## CdZn3Mg2S2Se4 (P1, no. 1), -4.5% isotropic strain within the (100) plane
WC results
theoretical bandgap energy: 1.69 eV

## Al3InN2As2 (P3m1, no. 156), applied [1-100]–[11-20] shear of +3.6%
HSE06 hybrid DFT results
theoretical bandgap energy: 0.00 eV

## zircon-type ScVO4 (I41/amd)
vdW-DF3-opt2 results
theoretical bandgap energy: 2.63 eV
expt.: optical gap = 3.49 eV (77 K, lowest band of the luminescence excitation spectrum)

## cadmium metastannate (C2/m, no. 12)
MVS results
theoretical bandgap energy: 1.70 eV
expt.: CdSnO3 (perovskite): band gap = 3.0 eV

## gallium nitride, applied [11-20]–[1-100] shear of +6.75%
r2SCAN meta-GGA results
theoretical bandgap energy: 2.11 eV
expt.: unstrained GaN (wurtzite, P63mc): band gap = 3.39 eV (298 K)

## γ-indium monoselenide (R3m, no. 160), pressurized to 1.5 GPa
B1WC results
theoretical bandgap energy: 1.10 eV
expt.: InSe (layered bulk crystal, polytype not specified, R3m) at ambient pressure: band gap = 1.35 eV (optical transmission)

## AcRbSe2 (P63/mmc, no. 194), fixed RbAcTe2 cell
optB86b-vdW results
theoretical bandgap energy: 2.19 eV

## HfFeNiSi2 (I-4m2), -0.8% uniaxial strain along [001]
HSE06 hybrid DFT results
theoretical bandgap energy: 0.00 eV

## SnCu2Cl6 (R-3, no. 148)
rVV10 results
theoretical bandgap energy: 0.23 eV

## SrCdSn2P4 (I-4)
DFT (PBEsol) results
theoretical bandgap energy: 0.33 eV

## Hg3ZnS2Te2 (R3m, no. 160)
r2SCAN+rVV10 results
theoretical bandgap energy: 0.00 eV

## CaRuO3 (Cmcm)
DFT-LDA results
remark: doubtful: a missing or small moment may come from starting with too little spin, or none
theoretical bandgap energy: 0.00 eV
expt.: CaRuO3 (Pnma): band gap = 0 eV (a metal, no gap)